DFT results

[MACE-MPA-0 (machine-learned potential)] Pd2Ni3 (space group R-3m) (remark: without LO-TO splitting): top optical phonon = 266 cm⁻¹
[DFT (PBEsol)] MgSnN2 (space group P3m1), pressure: 16 GPa (remark: doubtful: the gap is so narrow that the bands may be crossed or inverted): theoretical smallest direct gap = 0.026 eV [expt.: MgSnN2 (alloy, Fm-3m) at ambient pressure: band gap 2.3 eV]
[DFT (PBE)] L11 PtCu (space group R-3m), +1% biaxial strain in the (0001) plane, other dimensions held: mean Fermi velocity = 7.008 10⁵ m/s, energy relative to the unstrained cell = 3.916 meV/atom, mean in-plane stress, positive in tension = 4.424 GPa
[r2SCAN meta-GGA] In3GaN4 (space group Pm), +3.6% shear strain between [010] and [100] (remark: without LO-TO splitting): top optical phonon = 624 cm⁻¹
[DFT (PBEsol)] Na3CuO2 (space group Ibam), -0.8% (001) biaxial strain: volume = 13 Å³ per atom
[rev-vdW-DF2] VPt2Se6 (space group P-3m1), at the lattice parameters of TaPt2Se6: net moment = 0.1 μB per atom
[r2SCAN meta-GGA] BiSbTe3, sheet, +4.5% biaxial strain in its plane (remark: doubtful): electron affinity = 5.1 eV
[DFT (PBEsol)] zinc blende CdS, +1.5% (110) biaxial strain: volume = 25 Å³ per atom [expt.: unstrained CdS (F-43m): volume 24.81 Å³/atom (diffraction)]